r2SCAN run on CdS (cadmium sulfide) (space group No. 156), -3% isotropic strain within the (0001) plane finished: a-axis length = 4.037 Å, unit-cell parameter c = 34.90 Å, crystallographic density Dx = 4.871 g/cm3, mean NN distance = 2.522 Å, shortest bond length from S to its first coordination sphere = 2.521 Å, longest S bond length in the first coordination shell = 2.527 Å [measured: unstrained CdS (P63mc): density 4.82 g/cm³ (300 K)]
PBE run on LaLuAl₂O₆ (lanthanum lutetium aluminum oxide) (space group No. 121), at 12 GPa finished: a-axis length = 5.175 Å, unit-cell parameter c = 7.448 Å, crystallographic density Dx = 7.722 g/cm3, mean NN distance = 1.965 Å, shortest bond length from La to its first coordination sphere = 2.451 Å, longest La bond length in the first coordination shell = 2.826 Å
PBEsol run on Sn2Ge5Se7 (space group C2/m) finished: a-axis length = 17.47 Å, unit cell dimension b = 4.010 Å, unit-cell parameter c = 9.896 Å, crystallographic density Dx = 5.976 g/cm3, mean NN distance = 2.751 Å, β angle of the conventional unit cell = 112.4 °
PBE run on Nb-Os-Fe compound Nb₉Os₄Fe₂ (space group No. 35) finished: a-axis length = 13.86 Å, unit cell dimension b = 13.86 Å, unit-cell parameter c = 5.091 Å
r2SCAN run on Cu-Al compound CuAl₂ (space group No. 139), +2.4% isotropic strain within the (001) plane finished: a-axis length = 2.810 Å, unit-cell parameter c = 11.06 Å, crystallographic density Dx = 4.468 g/cm3, mean NN distance = 2.614 Å, shortest bond length from Al to its first coordination sphere = 2.614 Å, longest Al bond length in the first coordination shell = 2.915 Å [measured: unstrained CuAl2 (I4/mcm): density 4.35 g/cm³; unstrained CuAl2 (θ', I4/mmm): a = 4.04, c = 5.8 Å]
PBEsol run on hexagonal close-packed Pd finished: a-axis length = 2.726 Å, unit-cell parameter c = 4.563 Å, crystallographic density Dx = 12.04 g/cm3, mean NN distance = 2.726 Å, shortest Pd–X distance (X any atom) = 2.726 Å [measured: Pd (Fm-3m): density 12.03 g/cm³ (293 K)]
PBEsol run on Cs2BiSbO4 (space group C2), C2 order with 100% unlike pairs finished: a-axis length = 8.191 Å, unit cell dimension b = 9.481 Å, unit-cell parameter c = 5.785 Å, crystallographic density Dx = 5.812 g/cm3, mean NN distance = 2.268 Å
PBE+U run on ScCoBO₄ (space group No. 26) finished: a-axis length = 3.265 Å, unit cell dimension b = 9.584 Å, unit-cell parameter c = 9.486 Å
PBE run on KScHf2O6 (space group Amm2) finished: a-axis length = 8.200 Å, unit cell dimension b = 5.704 Å, unit-cell parameter c = 5.986 Å, crystallographic density Dx = 6.370 g/cm3, mean NN distance = 2.095 Å
PBE run on Ba₂FeTaO₆ (barium iron tantalum oxide) (space group No. 123) finished: a-axis length = 4.035 Å, unit-cell parameter c = 8.536 Å, crystallographic density Dx = 7.258 g/cm3, mean NN distance = 2.164 Å
PBE run on PbCuOF (space group No. 129) finished: a-axis length = 3.882 Å, unit-cell parameter c = 7.836 Å, crystallographic density Dx = 8.599 g/cm3, mean NN distance = 2.337 Å
r2SCAN run on polar orthorhombic ZrO₂, at 7.5 GPa finished: a-axis length = 5.232 Å, unit cell dimension b = 5.024 Å, unit-cell parameter c = 5.035 Å, crystallographic density Dx = 6.184 g/cm3, mean NN distance = 2.056 Å [measured: ZrO2 (Pca21): a = 5.26, b = 5.068, c = 5.077 Å (diffraction, on the paper's own axes); ZrO2 (baddeleyite, P21/c) at ambient pressure: density 5.89 g/cm³ (specific gravity)]
PBEsol run on LaNi₂Si₂ (lanthanum nickel silicide) (space group No. 139) finished: a-axis length = 4.076 Å, unit-cell parameter c = 9.557 Å, crystallographic density Dx = 6.536 g/cm3, mean NN distance = 2.488 Å [measured: a = 4.112, c = 9.712 Å (polycrystal, Guinier powder X-ray diffraction)]
rev-vdW-DF2 run on SiC (space group No. 187), +2.4% isotropic strain within the (0001) plane finished: a-axis length = 3.172 Å, unit-cell parameter c = 6.605 Å, crystallographic density Dx = 2.314 g/cm3, mean NN distance = 1.831 Å, shortest bond length from C to its first coordination sphere = 1.831 Å, longest C bond length in the first coordination shell = 1.831 Å [measured: unstrained SiC (phase not stated): density 3.21 g/cm³ (platelets)]
rev-vdW-DF2 run on WMoS2Te2 (space group P3m1) finished: a-axis length = 3.348 Å, unit-cell parameter c = 13.27 Å, crystallographic density Dx = 7.719 g/cm3, mean NN distance = 2.531 Å
PBE run on MgZn2HgSe4 (space group Pmm2), -0.5% biaxial strain in the (001) plane finished: a-axis length = 4.160 Å, unit cell dimension b = 8.290 Å, unit-cell parameter c = 6.024 Å, crystallographic density Dx = 5.368 g/cm3, mean NN distance = 2.530 Å, shortest bond length from Mg to its first coordination sphere = 2.583 Å
PBE run on Ga₂NP (space group No. 156), P3m1-type order, 50% pairs of dissimilar atoms finished: a-axis length = 3.552 Å, unit-cell parameter c = 11.82 Å, crystallographic density Dx = 4.744 g/cm3, mean NN distance = 2.089 Å
PBEsol run on HfZrTi₂Si₄ (hafnium zirconium titanium silicide) (space group No. 6), +3.6% isotropic strain within the (001) plane finished: a-axis length = 5.303 Å, unit cell dimension b = 3.822 Å, unit-cell parameter c = 6.513 Å, crystallographic density Dx = 6.011 g/cm3, mean NN distance = 2.577 Å, shortest bond length from Hf to its first coordination sphere = 2.685 Å
PBEsol run on CuO (copper oxide) (space group No. 131), +1.2% isotropic strain within the (001) plane finished: a-axis length = 2.932 Å, unit-cell parameter c = 5.056 Å, crystallographic density Dx = 6.078 g/cm3, mean NN distance = 1.936 Å, shortest bond length from Cu to its first coordination sphere = 1.936 Å, longest Cu bond length in the first coordination shell = 1.936 Å [measured: unstrained CuO (tenorite, C2/c): density 6.509 g/cm³ (299 K, X-ray density)]
PBEsol run on Sn₂Si₃C₂Ge₃ (space group No. 160), +2.4% isotropic strain within the (0001) plane finished: a-axis length = 3.830 Å, unit-cell parameter c = 46.61 Å, crystallographic density Dx = 4.741 g/cm3, mean NN distance = 2.219 Å, shortest bond length from Sn to its first coordination sphere = 2.176 Å, longest Sn bond length in the first coordination shell = 2.313 Å
PBEsol run on YSc2InN4 (space group I-4m2), +1.6% uniaxial strain along [110] finished: a-axis length = 4.660 Å, unit-cell parameter c = 9.199 Å, crystallographic density Dx = 5.814 g/cm3, mean NN distance = 2.239 Å, shortest bond length from Y to its first coordination sphere = 2.332 Å, longest Y bond length in the first coordination shell = 2.379 Å
PBE run on V3Mn3Ga2N2 (space group P-4m2) finished: a-axis length = 3.877 Å, unit-cell parameter c = 7.726 Å, crystallographic density Dx = 6.935 g/cm3, mean NN distance = 2.083 Å, shortest bond length from Ga to its first coordination sphere = 2.670 Å, longest Ga bond length in the first coordination shell = 2.805 Å
PBE+D3(BJ) run on InGaS₂ (indium gallium sulfide) (space group No. 187), -1.5% uniaxial strain parallel to [0001] finished: a-axis length = 3.734 Å, unit-cell parameter c = 15.60 Å, crystallographic density Dx = 4.383 g/cm3, mean NN distance = 2.440 Å, shortest bond length from S to its first coordination sphere = 2.382 Å, longest S bond length in the first coordination shell = 2.499 Å
PBE run on Mo2RhCoAl4 (space group R-3m), at 12 GPa finished: a-axis length = 4.219 Å, unit-cell parameter c = 20.63 Å, crystallographic density Dx = 7.233 g/cm3, mean NN distance = 2.553 Å, average Co-site bond length (14 nearest neighbors) = 2.740 Å